Computed values

Within DFT-LDA, GaSBr [No. 31] (remark: without LO-TO splitting) is found to have an ω_max(Γ) of 350 cm⁻¹.
CO2 [R-3c] was studied in PET-OMAD-S+D3(BJ) (machine-learned potential) (remark: without LO-TO splitting), where its ω_max(Γ) equals 2380 cm⁻¹. Experiment gives CO2 (alpha-CO2 (cubic), Pa-3) a highest zone-centre phonon of 2344 cm⁻¹ (film, 65 K, infrared transmission spectroscopy).
YIn2Ga2 [No. 139] was studied in hybrid DFT (HSE06) (remark: without LO-TO splitting), where its ω_max(Γ) equals 188 cm⁻¹.
Within PET-MAD-S 1.6 (machine-learned potential), La7In [No. 225] (+4.5% uniaxial strain along [110]) (remark: doubtful: this method may have relaxed the cell to another structure than the given one; without LO-TO splitting) is found to have an ω_max(Γ) of 92 cm⁻¹.
Within PET-MAD-S 1.6 (machine-learned potential), Hf2ZrGa3Al6 [No. 69] (-0.8% biaxial strain in the (001) plane) (remark: without LO-TO splitting) is found to have an ω_max(Γ) of 326 cm⁻¹.
Ta3Ge5As [No. 5] was studied in DFT (PBEsol) (remark: without LO-TO splitting), where its ω_max(Γ) equals 255 cm⁻¹.
Sr3Bi2Se6 [No. 166] was studied in rev-vdW-DF2 (remark: without LO-TO splitting), where its ω_max(Γ) equals 198 cm⁻¹.
Within N12, Ca2FeO3 [No. 164] (remark: without LO-TO splitting) is found to have an ω_max(Γ) of 502 cm⁻¹.
Within rVV10, HfMoPtS6 [No. 156] (remark: without LO-TO splitting) is found to have an ω_max(Γ) of 335 cm⁻¹.
AZTS (Ag2ZnSnS4) [No. 7] (+1.5% biaxial strain in the (001) plane, other dimensions held) was studied in PET-MAD-S 1.6 (machine-learned potential) (remark: without LO-TO splitting), where its ω_max(Γ) equals 324 cm⁻¹.
Within PET-OMat-S (machine-learned potential), ScGaAlN3 [Imm2] (remark: without LO-TO splitting) is found to have an ω_max(Γ) of 622 cm⁻¹.
Within hybrid DFT (HSE06), B2 CoGa (+6.75% shear strain between [001] and [110]) (remark: without LO-TO splitting) is found to have an ω_max(Γ) of 287 cm⁻¹.
HfV2Rh9 [No. 164] (+1.6% biaxial strain in the (0001) plane) was studied in DFT (PBEsol) (remark: without LO-TO splitting), where its ω_max(Γ) equals 258 cm⁻¹.
Ni3In2Se2 [No. 166] (at 16 GPa) was studied in hybrid DFT (HSE06) (remark: without LO-TO splitting), where its ω_max(Γ) equals 399 cm⁻¹.
Within DFT (PBEsol), AlYPd2 [P4/mmm] (remark: without LO-TO splitting) is found to have an ω_max(Γ) of 265 cm⁻¹.
Within DFT-LDA, LiNbPtHg [No. 216] (remark: without LO-TO splitting) is found to have an ω_max(Γ) of 403 cm⁻¹.